Calculated properties

Al$_5$TaN$_6$ (C2/m, no. 12) by r2SCAN → V/N 8.8 Å3/atom
CaSnF$_6$ (Fm-3m, no. 225) by r2SCAN+rVV10 → ρ 3.05 g cm⁻³, formation energy ΔE$_{cp}$ relative to the most competing phases 15 meV/atom, cohesive energy (E$_{coh}$) 4.71 eV per atom
BiAs (R3m, no. 160) by HSE06 → calculated bandgap energy 0.00 eV
Ir$_9$In$_5$B$_4$ (P-62m, no. 189) by r2SCAN → bulk modulus K 196 GPa
GaGeAs (Imm2, no. 44) by HSE06 → calculated smallest direct gap 1.12 eV
AgAl$_3$As$_2$Se$_2$ (Fmm2, no. 42) by r2SCAN → ΔE$_f$ -0.62 eV per atom
BaAgSF (P4/nmm, no. 129) by r2SCAN → G 27 GPa, tensile modulus 69 GPa
Sc2(SeO3)2(SeO4) (P21/c), (100) surface by r2SCAN+rVV10 → VBM depth below vacuum 7.69 eV
orthorhombic carnegieite NaAlSiO$_4$ by r2SCAN+rVV10 → net magnetic moment μ 0.00 Bohr magnetons per atom
TlCrO$_3$ (Pnma, no. 62) by r2SCAN+U → G 90 GPa, tensile modulus 234 GPa
Al$_2$O$_3$ (R-3, no. 148) by r2SCAN → net magnetic moment μ 0.00 Bohr magnetons per atom
MgNi$_2$O$_4$ (I4$_1$/amd, no. 141) by HSE06 → calculated bandgap energy 1.97 eV
ScZr2N (Cmmm) by r2SCAN → ρ 5.48 g cm⁻³, formation energy ΔE$_{cp}$ relative to the most competing phases 104 meV/atom, cohesive energy (E$_{coh}$) 6.04 eV per atom, density of states at the Fermi energy 0.70 per eV per atom
BaN$_2$ (C2/c, no. 15), spin polarisation off by r2SCAN → ρ 4.95 g cm⁻³, density of states at the Fermi energy 0.476 per eV per atom
Ga2PbTe (I-42d) by r2SCAN+rVV10 → G 22 GPa, tensile modulus 56 GPa
Y2OsGa3 (P63/mmc), (10-10) surface by r2SCAN → specific surface energy 1.32 J m-2
KBiO$_2$ (C2/c, no. 15) by r2SCAN → V/N 19.1 Å3/atom [measured: volume = 18.92 Å³/atom (diffraction)]
VO (Pmmn, no. 59) by r2SCAN+U → ΔE$_f$ -2.12 eV per atom [measured: VO (face-centred cubic, Fm-3m): formation enthalpy = -431.8 kJ/mol, or -2.238 eV/atom (298 K)]
KInSe$_2$(110) surface (I-42d, no. 122) by r2SCAN → VBM depth below vacuum 5.37 eV
enargite-type Cu$_3$PSe$_4$(120) surface by r2SCAN → specific surface energy 0.22 J m-2
Cu2Ga2Te3Se (C2) by HSE06 → calculated smallest direct gap 1.32 eV, calculated E$_g$ (with SOC) 1.13 eV
Cd$_2$GeSiP$_4$ (I-4, no. 82) by HSE06 → calculated bandgap energy 2.08 eV
Mg$_5$Se$_4$S (I-4, no. 82) by HSE06 → calculated smallest direct gap 3.75 eV
CaAs2O6 (P-31m) by r2SCAN → bulk modulus K 133 GPa
FeCo$_8$(211) surface (I4/mmm, no. 139) by r2SCAN → specific surface energy 2.70 J m-2
Mg$_4$TeSe$_3$ (R3m, no. 160) by derived from diffusion Monte Carlo on cohesion (with LDA's fixed nodes) and from the RPA on formation and cohesion (on r2SCAN's orbitals) → RPA underestimation of the cohesive energy 0.21 eV per atom
GaAl$_3$N$_4$ (Pm, no. 6) by r2SCAN → ρ 4.03 g cm⁻³, formation energy ΔE$_{cp}$ relative to the most competing phases 4 meV/atom, cohesive energy (E$_{coh}$) 5.48 eV per atom
cubic perovskite CsCaH$_3$ by the RPA on formation and cohesion (on r2SCAN's orbitals) → ΔE$_f$^RPA -0.52 eV per atom
K6CdF8 (Fm-3m) by r2SCAN → V/N 19.5 Å3/atom
SrCaAl$_4$O$_8$(100) surface (P2$_1$, no. 4) by r2SCAN → specific surface energy 1.29 J m-2
MnNiRhIn(221) surface (F-43m, no. 216) by r2SCAN → specific surface energy 1.77 J m-2
B19 TiPd(011) surface by r2SCAN → specific surface energy 1.81 J m-2